hexagonal MgZnO$_2$ (P-6m2, No. 187), under biaxial strain of -2% in the (0001) plane by GGA-PBEsol => elastic tensor component C$_{13}$ 101.0 GPa, elastic tensor component C$_{33}$ 199.1 GPa, elastic tensor component C$_{44}$ 80.36 GPa, elastic strain energy 8.073 meV atom⁻¹, mean biaxial stress (tension positive) -5.554 GPa, ν$_H$ 0.357
trigonal TaWN (P3m1, No. 156) by GGA-PBEsol => elastic tensor component C$_{13}$ 286.8 GPa, elastic tensor component C$_{33}$ 456.5 GPa, elastic tensor component C$_{44}$ 116.5 GPa, direction-averaged Drude plasma frequency 7.300 eV, ω$_p$ (basal plane) 6.897 eV, unscreened plasma frequency along c 8.046 eV
TaNbGe (P3m1) by r2SCAN meta-GGA => elastic tensor component C$_{13}$ 142.3 GPa, elastic tensor component C$_{33}$ 273.2 GPa, elastic tensor component C$_{44}$ 78.59 GPa, direction-averaged Drude plasma frequency 4.503 eV, ω$_p$ (basal plane) 4.604 eV, unscreened plasma frequency along c 4.295 eV
rhombohedral BeHgS$_2$ (R3m, No. 160), +2.4% uniaxial strain parallel to [0001] by GGA-PBEsol => elastic tensor component C$_{13}$ 46.29 GPa, elastic tensor component C$_{33}$ 171.2 GPa, elastic tensor component C$_{44}$ 30.05 GPa, elastic strain energy 4.497 meV atom⁻¹, uniaxial stress (tension positive) 3.234 GPa, ν$_H$ 0.303
AlBPSb (P3m1) by GGA-PBEsol => elastic tensor component C$_{13}$ 33.85 GPa, elastic tensor component C$_{33}$ 224.1 GPa, elastic tensor component C$_{44}$ 40.94 GPa, ν$_H$ 0.237, Vickers hardness (empirical model) 8.755 GPa, aggregate compressional wave velocity V$_P$ 6.415 km/s
D022 NbPd3 (I4/mmm) by GGA-PBEsol => elastic tensor component C$_{13}$ 178.2 GPa, elastic tensor component C$_{33}$ 329.1 GPa, elastic tensor component C$_{44}$ 124.4 GPa, ν$_H$ 0.317, aggregate compressional wave velocity V$_P$ 5.584 km/s, transverse sound velocity v$_t$ of the polycrystalline aggregate 2.892 km/s
tetragonal TiTaIr$_2$ (P4/mmm, No. 123) by GGA-PBEsol => elastic tensor component C$_{13}$ 217.0 GPa, elastic tensor component C$_{33}$ 410.2 GPa, elastic tensor component C$_{44}$ 118.1 GPa, direction-averaged Drude plasma frequency 5.323 eV, ω$_p$ (basal plane) 5.822 eV, unscreened plasma frequency along c 4.150 eV
ZrMoN2 (P-6m2) by r2SCAN meta-GGA => elastic tensor component C$_{13}$ 211.5 GPa, elastic tensor component C$_{33}$ 432.6 GPa, elastic tensor component C$_{44}$ 145.7 GPa, direction-averaged Drude plasma frequency 2.789 eV, ω$_p$ (basal plane) 3.008 eV, unscreened plasma frequency along c 2.289 eV
trigonal AgCuSn$_2$ (P-3m1, No. 164) by GGA-PBEsol => elastic tensor component C$_{13}$ 56.35 GPa, elastic tensor component C$_{33}$ 135.9 GPa, elastic tensor component C$_{44}$ 40.80 GPa, direction-averaged Drude plasma frequency 7.474 eV, ω$_p$ (basal plane) 8.038 eV, unscreened plasma frequency along c 6.192 eV
hexagonal BaAlSi (P-6m2, No. 187), with the lattice vectors of BaAlGe by GGA-PBEsol => elastic tensor component C$_{13}$ 21.10 GPa, elastic tensor component C$_{33}$ 69.63 GPa, elastic tensor component C$_{44}$ 36.89 GPa, direction-averaged Drude plasma frequency 3.418 eV, ω$_p$ (basal plane) 3.848 eV, unscreened plasma frequency along c 2.333 eV
TiNbN2 (P-6m2) by GGA-PBEsol => elastic tensor component C$_{13}$ 116.9 GPa, elastic tensor component C$_{33}$ 792.3 GPa, elastic tensor component C$_{44}$ 147.0 GPa, direction-averaged Drude plasma frequency 3.483 eV, ω$_p$ (basal plane) 3.806 eV, unscreened plasma frequency along c 2.724 eV; vs measured: Ti0.5Nb0.5N (alloy, Fm-3m): plasma energy 8.57 eV (film, ellipsometry), plasma energy 8.67 eV (film, ellipsometry)
tetragonal ZrTaCN (P4/mmm, No. 123) by GGA-PBEsol => elastic tensor component C$_{13}$ 116.7 GPa, elastic tensor component C$_{33}$ 636.4 GPa, elastic tensor component C$_{44}$ 147.9 GPa, ν$_H$ 0.236, aggregate compressional wave velocity V$_P$ 7.183 km/s, transverse sound velocity v$_t$ of the polycrystalline aggregate 4.221 km/s
trigonal ZrWC (P3m1, No. 156) by r2SCAN meta-GGA => elastic tensor component C$_{13}$ 132.9 GPa, elastic tensor component C$_{33}$ 450.8 GPa, elastic tensor component C$_{44}$ 96.90 GPa, ν$_H$ 0.302, aggregate compressional wave velocity V$_P$ 5.810 km/s, transverse sound velocity v$_t$ of the polycrystalline aggregate 3.092 km/s
TiTaCN (P3m1) by GGA-PBEsol => elastic tensor component C$_{13}$ 149.9 GPa, elastic tensor component C$_{33}$ 612.0 GPa, elastic tensor component C$_{44}$ 109.5 GPa, direction-averaged Drude plasma frequency 4.065 eV, ω$_p$ (basal plane) 3.392 eV, unscreened plasma frequency along c 5.154 eV
trigonal AuAg$_2$In (P-3m1, No. 164) by GGA-PBEsol => elastic tensor component C$_{13}$ 87.74 GPa, elastic tensor component C$_{33}$ 163.7 GPa, elastic tensor component C$_{44}$ 30.47 GPa, direction-averaged Drude plasma frequency 8.005 eV, ω$_p$ (basal plane) 8.300 eV, unscreened plasma frequency along c 7.380 eV
tetragonal TiTaW$_2$ (P4/mmm, No. 123) by GGA-PBEsol => elastic tensor component C$_{13}$ 192.2 GPa, elastic tensor component C$_{33}$ 318.9 GPa, elastic tensor component C$_{44}$ 65.37 GPa, direction-averaged Drude plasma frequency 8.035 eV, ω$_p$ (basal plane) 7.940 eV, unscreened plasma frequency along c 8.220 eV
hexagonal ScS (P6$_3$/mmc, No. 194) by r2SCAN meta-GGA => elastic tensor component C$_{13}$ 79.62 GPa, elastic tensor component C$_{33}$ 201.7 GPa, elastic tensor component C$_{44}$ 88.25 GPa, ν$_H$ 0.234, aggregate compressional wave velocity V$_P$ 7.399 km/s, transverse sound velocity v$_t$ of the polycrystalline aggregate 4.360 km/s
tetragonal NbTaW$_2$ (P4/mmm, No. 123) by GGA-PBE => elastic tensor component C$_{13}$ 176.6 GPa, elastic tensor component C$_{33}$ 366.9 GPa, elastic tensor component C$_{44}$ 71.10 GPa, ν$_H$ 0.350, aggregate compressional wave velocity V$_P$ 4.696 km/s, transverse sound velocity v$_t$ of the polycrystalline aggregate 2.255 km/s
trigonal HfNbSi (P3m1, No. 156) by GGA-PBEsol => elastic tensor component C$_{13}$ 111.4 GPa, elastic tensor component C$_{33}$ 237.2 GPa, elastic tensor component C$_{44}$ 66.59 GPa, direction-averaged Drude plasma frequency 4.430 eV, ω$_p$ (basal plane) 4.811 eV, unscreened plasma frequency along c 3.547 eV
In4P3As (I-42m) by GGA-PBEsol => elastic tensor component C$_{13}$ 50.33 GPa, elastic tensor component C$_{33}$ 90.38 GPa, elastic tensor component C$_{44}$ 41.20 GPa, ν$_H$ 0.292, Vickers hardness (empirical model) 4.653 GPa, aggregate compressional wave velocity V$_P$ 4.580 km/s
tetragonal RuCoSi$_2$ (P4/mmm, No. 123) by GGA-PBEsol => elastic tensor component C$_{13}$ 166.9 GPa, elastic tensor component C$_{33}$ 441.3 GPa, elastic tensor component C$_{44}$ 77.80 GPa, ν$_H$ 0.343, aggregate compressional wave velocity V$_P$ 6.912 km/s, transverse sound velocity v$_t$ of the polycrystalline aggregate 3.381 km/s
trigonal SbAuPdSn (P3m1, No. 156) by GGA-PBEsol => elastic tensor component C$_{13}$ 74.47 GPa, elastic tensor component C$_{33}$ 184.8 GPa, elastic tensor component C$_{44}$ 33.90 GPa, direction-averaged Drude plasma frequency 6.454 eV, ω$_p$ (basal plane) 6.876 eV, unscreened plasma frequency along c 5.515 eV
tetragonal MoW$_2$ (I4/mmm, No. 139) by DFT-LDA => elastic tensor component C$_{13}$ 207.4 GPa, elastic tensor component C$_{33}$ 548.0 GPa, elastic tensor component C$_{44}$ 136.2 GPa, ν$_H$ 0.300, aggregate compressional wave velocity V$_P$ 5.549 km/s, transverse sound velocity v$_t$ of the polycrystalline aggregate 2.968 km/s
NbMo2 (P-3m1) by GGA-PBEsol => elastic tensor component C$_{13}$ 193.9 GPa, elastic tensor component C$_{33}$ 339.3 GPa, elastic tensor component C$_{44}$ 124.6 GPa, direction-averaged Drude plasma frequency 8.147 eV, ω$_p$ (basal plane) 8.088 eV, unscreened plasma frequency along c 8.265 eV
L10 PdZn by DFT-LDA => elastic tensor component C$_{13}$ 176.8 GPa, elastic tensor component C$_{33}$ 210.6 GPa, elastic tensor component C$_{44}$ 102.6 GPa, direction-averaged Drude plasma frequency 7.515 eV, ω$_p$ (basal plane) 6.490 eV, unscreened plasma frequency along c 9.230 eV
tetragonal Cd$_2$ZnTe$_3$ (I-4m2, No. 119) by GGA-PBEsol => elastic tensor component C$_{13}$ 37.44 GPa, elastic tensor component C$_{33}$ 58.24 GPa, elastic tensor component C$_{44}$ 22.74 GPa, ν$_H$ 0.332, aggregate compressional wave velocity V$_P$ 3.382 km/s, transverse sound velocity v$_t$ of the polycrystalline aggregate 1.695 km/s
tetragonal NbIrCo$_2$ (P4/mmm, No. 123) by GGA-PBEsol => elastic tensor component C$_{13}$ 198.3 GPa, elastic tensor component C$_{33}$ 432.0 GPa, elastic tensor component C$_{44}$ 200.8 GPa, ν$_H$ 0.266, aggregate compressional wave velocity V$_P$ 6.163 km/s, transverse sound velocity v$_t$ of the polycrystalline aggregate 3.482 km/s
hexagonal TaNbC$_2$ (P-6m2, No. 187) by r2SCAN meta-GGA => elastic tensor component C$_{13}$ 135.3 GPa, elastic tensor component C$_{33}$ 746.5 GPa, elastic tensor component C$_{44}$ 53.68 GPa, direction-averaged Drude plasma frequency 5.292 eV, ω$_p$ (basal plane) 5.726 eV, unscreened plasma frequency along c 4.295 eV
trigonal BeZnSeTe (P3m1, No. 156) by GGA-PBEsol => elastic tensor component C$_{13}$ 31.36 GPa, elastic tensor component C$_{33}$ 138.3 GPa, elastic tensor component C$_{44}$ 27.26 GPa, ν$_H$ 0.273, aggregate compressional wave velocity V$_P$ 4.534 km/s, transverse sound velocity v$_t$ of the polycrystalline aggregate 2.534 km/s
HfNbCN (P3m1) by GGA-PBEsol => elastic tensor component C$_{13}$ 144.1 GPa, elastic tensor component C$_{33}$ 593.1 GPa, elastic tensor component C$_{44}$ 123.8 GPa, direction-averaged Drude plasma frequency 3.382 eV, ω$_p$ (basal plane) 2.790 eV, unscreened plasma frequency along c 4.331 eV
tetragonal TiSiC$_2$ (P-4m2, No. 115) by DFT-LDA => elastic tensor component C$_{13}$ 146.7 GPa, elastic tensor component C$_{33}$ 311.3 GPa, elastic tensor component C$_{44}$ 48.38 GPa, ν$_H$ 0.366, aggregate compressional wave velocity V$_P$ 8.720 km/s, transverse sound velocity v$_t$ of the polycrystalline aggregate 4.006 km/s
alpha-Zr (P6$_3$/mmc, No. 194) by GGA-PBEsol => elastic tensor component C$_{13}$ 72.54 GPa, elastic tensor component C$_{33}$ 172.8 GPa, elastic tensor component C$_{44}$ 22.46 GPa, ν$_H$ 0.356, aggregate compressional wave velocity V$_P$ 4.572 km/s, transverse sound velocity v$_t$ of the polycrystalline aggregate 2.164 km/s; vs measured: C13 67 GPa (experimental value quoted from Landolt-Börnstein), C33 166 GPa (experimental value quoted from Landolt-Börnstein), C44 32 GPa (hcp, single crystal, 298 K), Poisson's ratio 0.35 (α), longitudinal speed of sound 4.65 km/s (polycrystal, 293 K), transverse speed of sound 2.25 km/s (polycrystal, 293 K)